Calculated properties

compound; space group; case; measured; functional; remark; result
Zr2CuIn8; P4/mmm; no spin; -; DFT (r2SCAN); -; theoretical band gap 0.00 eV
Ca7Pt3; P63mc; -; -; DFT (PBE); -; magnetic moment 0.00 μB per atom
KBaMo2O6; F-43m; -; -; PBE+U; -; "max. atomic moment 1.59 μB; μ_0M_s 0.00 T; energy advantage of parallel spin alignment over the best alternative arrangement -102 meV per magnetic atom"
TlAlTe2; I-4m2; -; -; DFT (PBE); -; cell volume per atom 33.1 Å³/atom
Nb9O18I10; C2/m; -; -; r²SCAN+rVV10; -; "ρ 4.78 g cm⁻³; energy above the lowest-energy combination of other phases 27 meV atom⁻¹; cohesive energy Ec 5.57 eV/atom"
KBS2; I-42d; -; -; HSEsol; -; magnetic moment 0.00 μB per atom
WI2Cl2; Cmmm; -; -; DFT (r2SCAN); -; "ρ 5.35 g cm⁻³; energy above the lowest-energy combination of other phases 73 meV atom⁻¹; cohesive energy Ec 3.15 eV/atom; density of states at the Fermi energy 0.54 per eV per atom"
Lu2BiGaO6; Cmc21; -; -; DFT (r2SCAN); -; cell volume per atom 13.4 Å³/atom
RuRh5IrB3; Cmc21; -; -; DFT (r2SCAN); -; cell volume per atom 11.6 Å³/atom
LiCd2AlS4; Pm; -; -; HSEsol; -; formation energy from the elements -1.04 eV/atom
BiInTe3; P3m1; -; -; DD-RSH-CAM with spin-orbit coupling; -; theoretical Eg^dir − Eg (DD-RSH-CAM) 0.21 eV
Al2VO4(AsO4); C2; -; -; r²SCAN+U; -; cell volume per atom 16.3 Å³/atom
CaIr3B2; P6/mmm; -; -; DFT (r2SCAN); -; "ρ 13.32 g cm⁻³; cohesive energy Ec 6.63 eV/atom; density of states at the Fermi energy 0.164 per eV per atom"
silver plumbite; C2/c; -; -; r²SCAN+rVV10; -; "shear modulus 17 GPa; E-modulus 47 GPa"
U4FeSi3; Cm; -; -; DFT (r2SCAN); -; "ρ 12.54 g cm⁻³; cohesive energy Ec 5.31 eV/atom; density of states at the Fermi energy 1.038 per eV per atom"
K3BeH5; P63mc; -; -; r²SCAN+rVV10; -; "ρ 1.53 g cm⁻³; energy above the lowest-energy combination of other phases 48 meV atom⁻¹; cohesive energy Ec 2.37 eV/atom"
KHoBeF6; P21/m; -; -; r²SCAN+rVV10; 4f moments left out; magnetic moment 0.00 μB per atom
Li4TeO5; P-1; -; -; DFT (PBE); -; formation energy from the elements -1.74 eV/atom
germanium oxide; I41/amd; -; GeO2 (P3121): formation enthalpy -550 kJ/mol (298 K, thermochemical tables); hybrid DFT (HSE06); -; formation energy from the elements -1.63 eV/atom
ordered Ba0.5Sr0.5Hf0.5Zr0.5O3; F-43m; -; -; DFT (r2SCAN); -; formation energy from the elements -3.60 eV/atom
AgAu3I4; C2/m; -; -; r²SCAN+rVV10; -; cell volume per atom 32.2 Å³/atom
Cs2ZrF6; P-3m1; -; volume 19.81 Å³/atom (diffraction); r²SCANh; -; cell volume per atom 19.6 Å³/atom
TlCu4S3; P4/mmm; -; -; DFT (r2SCAN); -; cell volume per atom 17.5 Å³/atom
CrRuF7; P21; -; -; r²SCAN+U; -; cell volume per atom 12.8 Å³/atom